When monoclinic C$_{8}$H$_{4}$N$_{2}$Se$_{2}$ (P2$_{1}$/c) (at 0.5 GPa) is calculated with HSE06+D3 (remark: without LO-TO splitting), the highest-frequency Γ mode without LO–TO splitting is 3227 cm-1. We ran vdW-DF-cx on PdGa2F5 (P4/mmm) (remark: doubtful: it includes the strain energy of another functional's geometry) and found that its formation enthalpy is -1.49 eV per atom. We ran GW (G0W0@PBE) on tetragonal LaSF (P4/nmm) (+1% (001) biaxial strain) and found that its calculated band gap is 2.78 eV. Experiment gives unstrained LaSF (P4/nmm) a band gap of 2.8 eV (optical absorption edge). When orthorhombic Cd$_{2}$Mg$_{3}$S$_{3}$Se$_{2}$ (Imm2) is calculated with PET-OMAD-S (machine-learned potential) (remark: without LO-TO splitting), the highest-frequency Γ mode without LO–TO splitting is 365 cm-1. We ran r2SCAN meta-GGA on tetragonal Gd$_{3}$S$_{2}$F$_{4}$ (I4/mmm) (uniaxial [001] strain of +3%) and found that its degree of spin polarisation around E$_{F}$ is -91.19 % and its largest local spin magnetic moment μ$_{spin}$ is 6.691 μ_B. When pyrochlore Gd$_{2}$Sn$_{2}$O$_{7}$ (+5.4% [110]/[001] shear strain) is calculated with HSE06 hybrid DFT, the net magnetization is 1.27 μ_B/atom. We ran r2SCAN meta-GGA on orthorhombic Tl$_{2}$ZnS$_{2}$ (Ibam) and found that its formation enthalpy is -0.58 eV per atom. When Hf3ZrS2Se6 (P3m1) is calculated with MACE-MPA-0+D3(BJ) (machine-learned potential), the lowest zone-center optical phonon frequency (negative if imaginary) is 12.97 cm-1. We ran r2SCAN meta-GGA on tetragonal Hf$_{2}$TiRu (P4/mmm) (-0.75% (001) biaxial strain) and found that its a is 3.200 Å, its lattice constant c is 7.081 Å, its density ρ is 11.59 g/cm3, its average distance from each atom to its closest neighbor is 2.826 Å, its shortest Hf nearest-neighbour distance is 2.777 Å and its maximum distance from Hf to its first-shell neighbors is 3.222 Å. When monoclinic Ti$_{2}$NbCrC$_{3}$ (Cm) is calculated with TM, the calculated band gap is 0.00 eV. We ran DFT (PBEsol) on Sr2NbIrO6 (Fm-3m) and found that its V/N is 12.5 Å3/atom. When monoclinic YInCu$_{2}$Te$_{4}$ (P2/m) is calculated with mBJ, the calculated band gap is 0.36 eV. When tetragonal WRu$_{4}$Ag$_{3}$ (I4/mmm) is calculated with r2SCAN meta-GGA, the bulk modulus B$_{0}$ is 207 GPa. We ran DFT (PBEsol) on TiCrN (P4/nmm) and found that its bulk modulus B$_{0}$ is 278 GPa. When Al4GaInN2P4 (Cm) is calculated with DD-RSH-CAM, the calculated band gap is 1.57 eV. When tetragonal Ta$_{3}$As$_{2}$ (P4/m) is calculated with r2SCAN meta-GGA, the electronic density of states near the Fermi level (within about 0.4 eV) is 0.470 states/eV per atom. We ran PET-OMat-S (machine-learned potential) on orthorhombic Zr$_{4}$TiVN$_{6}$ (Amm2) and found that its bulk modulus B$_{0}$ is 235 GPa. When orthorhombic Fe$_{2}$Pt$_{2}$Ni$_{3}$ (Cmmm) (uniaxial [100] strain of +1%) is calculated with EAM (force field), the energy difference ΔE with respect to the unstrained lattice is 0.637 meV atom⁻¹ and the uniaxial stress (tension positive) is 1.752 GPa. We ran r2SCAN meta-GGA on CuSnBi (R-3m) (at 6 GPa) and found that its V/N is 22.5 Å3/atom. When orthorhombic Nb$_{4}$Mn$_{3}$Fe (Pmmm) (+0.8% (010) biaxial strain) is calculated with r2SCAN meta-GGA, the electronic density of states near the Fermi level (within about 0.2 eV) is 0.529 states/eV per atom, the degree of spin polarisation around E$_{F}$ is 43.52 % and the largest local spin magnetic moment μ$_{spin}$ is 1.674 μ_B. We ran r2SCAN meta-GGA on ilmenite CdTiO3 (R-3) and found that its formation enthalpy is -2.57 eV per atom. In experiments on it, the formation enthalpy is -1186.6 kJ/mol (hexagonal, 298 K). When BeZn4S3Se2 (R3m) is calculated with DFT (PBEsol), the bulk modulus B$_{0}$ is 75 GPa. We ran WC on cubic CrBiO$_{3}$ (Pm-3m) (at the lattice parameters of TiBiO$_{3}$) and found that its net magnetization is 0.58 μ_B/atom. In the lab, unstrained CrBiO3 (C2/c) shows a saturation moment per atom of 0.01 μB (in a saturating field, approximate weak net moment of antiferromagnet, below 120 K). We ran DFT-LDA on In2GaTeSe2 (Cm) (remark: doubtful: it includes the strain energy of another functional's geometry) and found that its formation enthalpy is -0.42 eV per atom.